Simulation summary

| Formula | Space group | Case | lab value | Functional | Remark | Highest optical phonon frequency at Γ [1/cm] |
|---|---|---|---|---|---|---|
| anatase (titanium(IV) oxide) | - | ε_[100] = +1.5%, uniaxial | unstrained TiO2 (anatase, I41/amd): highest zone-centre phonon = 639 cm⁻¹ (powder, Raman) | PBEsol | without LO-TO splitting | 616 |
| rhombohedral K3Ag3P2 | R-3m, no. 166 | lattice parameters set to K3Ag3As2 values | - | r2SCAN | without LO-TO splitting | 299 |
| CaAg2Ge2 | I4/mmm | +1% uniaxial strain along [110] | - | HSE06 | without LO-TO splitting | 263 |
| monoclinic LaInSe2 | P21, no. 4 | - | - | PBE0 | without LO-TO splitting | 205 |
| rhombohedral CdInPS | R3m, no. 160 | - | - | PET-OMAD-S (machine-learned potential) | without LO-TO splitting | 312 |
| tetragonal Cs4BaSr3Bi4 | I-42m, no. 121 | - | - | r2SCAN | without LO-TO splitting | 133 |
| In2NP | P3m1 | +1.5% biaxial strain in the (0001) plane | - | vdW-DF3-opt2 | without LO-TO splitting | 509 |
| rhombohedral Mg2HfTiO6 | R3, no. 146 | ε_[0001] = -1.5%, uniaxial | - | r2SCAN | without LO-TO splitting | 777 |
| CdHg3Te4 | Amm2 | - | - | PBEsol | without LO-TO splitting | 145 |
| monoclinic NiPt2Au9 | C2/m, no. 12 | (001) in-plane biaxial strain of -1.5% | - | PBEsol | without LO-TO splitting | 179 |
| CaSnN2 | I-42d | - | - | r2SCAN | without LO-TO splitting | 667 |
| cubic SrTiIrIn | F-43m, no. 216 | - | - | PET-OMat-S (machine-learned potential) | without LO-TO splitting | 192 |
| tetragonal MoCr7 | I4/mmm, no. 139 | (001) in-plane biaxial strain of +1% | - | MACE-MPA-0 (machine-learned potential) | without LO-TO splitting | 309 |
| La2RhAuC | P4/mmm | - | - | vdW-DF2 | without LO-TO splitting | 616 |
| orthorhombic Y5SbP4 | Immm, no. 71 | sheared by +2.25% between the [010] and [001] axes | - | SevenNet-0 (machine-learned potential) | without LO-TO splitting | 294 |
| tetragonal NbTi2InB | P4/mmm, no. 123 | - | - | PBEsol | without LO-TO splitting | 698 |